Simulation summary

| formula | symmetry | case | theory | remark | result | expt. |
|---|---|---|---|---|---|---|
| delafossite CoPdO2 | R-3m | 10 GPa | DFT-PBEsol | - | DOS near EF (about ±0.2 eV) 0.139 states/eV per atom; direction-averaged Drude plasma frequency 3.774 eV; ab-plane unscreened plasma frequency 4.618 eV; directionally averaged resistivity–mean free path product 22.04 10⁻¹⁶ Ω m²; in-plane ρλ product 14.72 10⁻¹⁶ Ω m²; average Fermi velocity 4.914 10⁵ m/s | CoPdO2 (R-3m) at ambient pressure: plasma energy 0.285 eV (single crystal, along c, 295 K, polarized reflectance), plasma energy 4.09 eV (single crystal, in the basal plane, Drude fit to the optical conductivity) |
| tetragonal PdPtFe2 | P4/mmm | +0.8% (001) biaxial strain | SevenNet-l3i5 (machine-learned potential) | - | lowest ω_opt(Γ) (< 0 if imaginary) -75.56 cm^-1 | - |
| RbMgBiCl6 | P312 | - | HSE06+BSE | - | EB of the lowest-lying direct exciton 1.315 eV; lowest dipole-allowed exciton energy 3.783 eV; n at 589 nm including e–h interaction 1.956 | - |
| hexagonal Ag3Ni2Ti3 | P-62m | - | MACE-MPA-0 (machine-learned potential) | without LO-TO splitting | ω_max(Γ) 202 cm^-1 | - |
| monoclinic ZnAsP | Cm | - | hybrid DFT (HSE06) | - | computed electronic band gap 0.00 eV | - |
| monoclinic AlLaSe2 | P21/m | - | HSE12 | - | computed electronic band gap 1.43 eV | - |
| orthorhombic ZrAl2O5 | Cmcm | +0.5% (001) biaxial strain | sX-LDA | - | computed lowest direct bandgap 6.473 eV | - |
| monoclinic BiNaS2 | Pm | - | AK13 | doubtful | average electronic part of the relative permittivity 10.11; long-wavelength refractive index n∞ averaged over polarisation directions 3.180 | - |